First-principles data

| Compound | Symmetry | System | Method | Remark | Theoretical band gap [eV] | experiment |
|---|---|---|---|---|---|---|
| K₂Fr₄IBr₅ | Cm, no. 8 | - | HSEsol | - | 4.45 | - |
| Zn₂CdMgS₄ | P4̄2m, no. 111 | - | evGW@r²SCAN | - | 3.83 | - |
| Ta2WNi | P4/mmm | - | HSE06 | - | 0.00 | - |
| ordered Mg₀.₅Hg₀.₅S | Cm, no. 8 | - | DD-RSH-CAM | - | 2.62 | - |
| Tl₂YCsI₆ | R3, no. 146 | - | HSE06 | - | 3.84 | - |
| SnAg₂BeTe₄ | I4̄2m, no. 121 | [100], [001] shear strain component = +1.5% | r2SCAN | - | 0.00 | - |
| CoYLa | Immm, no. 71 | +1.6% axial strain in the [100] direction | HSE06 | - | 0.00 | - |
| NaHg2AlS4 | I-42m | - | SCAN | - | 1.25 | - |
| Ga₅FeLa | P4/mmm, no. 123 | - | vdW-DF-cx | not the ground state; doubtful | 0.00 | - |
| Ni₃Pt₆Co₂Fe | C2/m, no. 12 | - | PBEsol | - | 0.00 | - |
| Mn₃Mg₃Se₄Te₂ | P3m1, no. 156 | (0001) in-plane biaxial strain of +3%, no out-of-plane cell relaxation | AM05+U | not the ground state | 0.75 | - |
| In₂BaO₄ | Fd3̄m, no. 227 | pressure: 3 GPa | mTASK | - | 3.58 | In2BaO4 (monoclinic, P21/c) at ambient pressure: band gap 2.8 eV (powder, diffuse reflectance) |
| NbHf₂C₂N | I4mm, no. 107 | using the Hf₂ZrC₂N cell parameters | HISS+SOC | - | 0.00 | - |
| LaAuTe2 | C2/m | - | HSE06 | - | 1.15 | - |
| 15R-silicon carbide | R3m, no. 160 | (112̄0)-plane biaxial strain: +1.6% | r2SCAN | - | 2.15 | unstrained SiC (15R, R3m): band gap 3.0 eV (indirect) |
| CuAlTe2 | I-42d | +3% biaxial strain in the (100) plane | r²SCAN0 | - | 2.97 | unstrained CuAlTe2 (I-42d): band gap 2.06 eV (approximate) |
| Mg₂GeSiSb₄ | I4̄, no. 82 | - | HSE06 | - | 1.09 | - |
| W4S5Se3 | P3m1 | at 1 GPa | HSE06+D3(BJ) | - | 1.05 | - |
| Mg₃LiRbO₄ | Cm, no. 8 | - | HSE06 | - | 5.15 | - |
| alpha-cristobalite silica | - | (110)-plane biaxial strain: +2% | mBJ | - | 9.03 | unstrained SiO2 (amorphous, fused silica): band gap 9.0 eV (298 K) |
| BiK₂LiCl₆ | R3, no. 146 | using the LiAg₂BiCl₆ cell parameters | CAM-B3LYP | - | 7.50 | - |
| SnSi3O8 | P-4 | - | LAK | - | 4.59 | - |
| A15 trivanadium silicide | Pm3̄n, no. 223 | -2% axial strain in the [110] direction | HSE06 | - | 0.00 | unstrained V3Si (Pm-3n): band gap 0 eV (a metal, no gap) |
| RhAuS₂ | R3̄m, no. 166 | - | HSE06 | - | 1.62 | - |
| Ba2NiSbO6 | Fm-3m | - | PBEsol | - | 0.00 | - |
| Ga₄BAs₅ | R3m, no. 160 | -1% axial strain in the [112̄0] direction | PBEsol | - | 0.00 | - |
| Hg₂CdMgS₄ | P3m1, no. 156 | using the MgCdHg₂Se₄ cell parameters | HSE06 | - | 1.03 | - |
| AlGaIn₃N₅ | R3m, no. 160 | - | GW (G₀W₀@HSE06) | - | 1.27 | - |
| Ge₃C | R3̄m, no. 166 | (0001)-plane biaxial strain: +0.8% | r2SCAN | - | 0.00 | - |
| Y₂NS | P6₃/mmc, no. 194 | - | LDA | - | 0.00 | - |
| Cu₄Co | C2/m, no. 12 | - | HSE06 | - | 0.00 | - |
| ZrSrAs₂O₈ | C2/m, no. 12 | pressure: 12 GPa | LAK | - | 4.56 | - |